PtS₂ (space group P3̄m1), +1% [11̄00] uniaxial strain / PBE+D3(BJ) / atomic volume: 17.3 Å³ per atom [measured: unstrained PtS2 (P-3m1): volume = 18.26 Å³/atom (diffraction)]
B33 CuZr / DFT (PBEsol) / longest Zr–X distance (X = first-shell neighbor): 3.297 Å
Ni₂NH (space group P4̄m2), under 8 GPa / r2SCAN meta-GGA (remark: doubtful) / electronic density of states near the Fermi level (within about 0.2 eV): 0.168 states/eV per atom
Pd₂CrO₄ (space group Fd3̄m) / PBE+U / formation energy per atom: -0.98 eV per atom
MgZn₄O₅ (space group Cm), under biaxial strain of -2% in the (100) plane / DFT (PBE) / calculated bandgap: 1.05 eV [measured: Zn0.8Mg0.2O (alloy, wurtzite, P63mc): optical gap = 3.75 eV (film, 300 K, nominal composition, Mg fraction 0.1725 by EDX, Tauc plot of absorption)]
RhCo₃ (space group Cmmm), under biaxial strain of +0.8% in the (010) plane / DFT (PBEsol) / electronic density of states near the Fermi level (within about 0.2 eV): 1.325 states/eV per atom / near-EF spin polarization: -57.62 % / maximum spin magnetic moment on a single atom: 1.905 μB
NbFe₆Ge₆ (space group P6/mmm) / DFT (PBE) (remark: doubtful: it includes the strain energy of another functional's geometry) / formation energy per atom: -0.13 eV per atom
La₈Co₄O₁₇ (space group C2) / r2SCAN meta-GGA / maximum spin magnetic moment on a single atom: 2.490 μB
HfSiO₄ (space group Fmmm), -2.4% [010] uniaxial strain / r2SCAN meta-GGA / hole conductivity effective mass (directional harmonic mean): 1.818 m_0 / strain energy: 2.440 meV per atom / σ_uniaxial (tensile > 0): -1.277 GPa
MnFePtNi₅ (space group Pmmm) / LAK (remark: doubtful: it includes the strain energy of another functional's geometry) / formation energy per atom: -0.26 eV per atom
InAl3NAs3 (space group Cm), +1% biaxial strain in the (001) plane / DFT (PBEsol) / atomic volume: 20.3 Å³ per atom
Al₃P₂As (space group P3m1), -1.5% [11̄00] uniaxial strain / DFT (PBE) / strain energy: 1.802 meV per atom / σ_uniaxial (tensile > 0): -1.765 GPa
Hf₂NbNiSi₄ (space group Pm) / DFT-LDA / electronic density of states near the Fermi level (within about 0.2 eV): 0.464 states/eV per atom
Ba₂AlTaO₆ (space group P4/mmm) / PET-OMat-S (machine-learned potential) / bulk modulus B: 153 GPa
HfNb4C2N3 (space group R3m), +1.6% biaxial strain in the (0001) plane / PET-OMat-S (machine-learned potential) / strain energy: 6.579 meV per atom / mean in-plane normal stress in the tension-positive convention: 5.954 GPa
AuSe₂ (space group Pnnm) / r2SCAN meta-GGA / electronic density of states near the Fermi level (within about 0.2 eV): 0.469 states/eV per atom
NbWSe₄, freestanding sheet / r2SCAN meta-GGA / a-axis length: 3.408 Å / unit cell dimension b: 5.894 Å / mean nearest-neighbor separation: 2.549 Å / thickness t measured between outermost atomic centres: 3.382 Å
ScCrFeCoO₆ (space group R3), +2.25% [11̄00]/[0001] shear strain / DFT (PBEsol) / mean nearest-neighbor separation: 1.936 Å / d_min(Fe–first shell): 1.954 Å / longest Fe–X distance (X = first-shell neighbor): 2.134 Å
Mo₄S₅Se₃ (space group Pm) / PBE+D3(BJ) / d_min(S–first shell): 2.395 Å / longest S–X distance (X = first-shell neighbor): 2.407 Å
WMoSe4, sheet / DFT (PBEsol) / electron affinity: 3.71 eV
Pt₂GeSi (space group Pmc2₁), under biaxial strain of +1.5% in the (001) plane, other dimensions fixed / DFT (PBEsol) / electronic density of states near the Fermi level (within about 0.2 eV): 0.265 states/eV per atom
In (space group Im-3m) / DFT (PBEsol) / atomic volume: 26.1 Å³ per atom [measured: In (I4/mmm): volume = 26.02 Å³/atom (diffraction)]
Cd₃HgS₄ (space group Pm) / Stillinger-Weber (force field) / atomic volume: 24.9 Å³ per atom
La₂MoN₂O₂ (space group P6̄m2), under 2.5 GPa / DFT (PBEsol) / magnetic moment: 0.14 μ_B/atom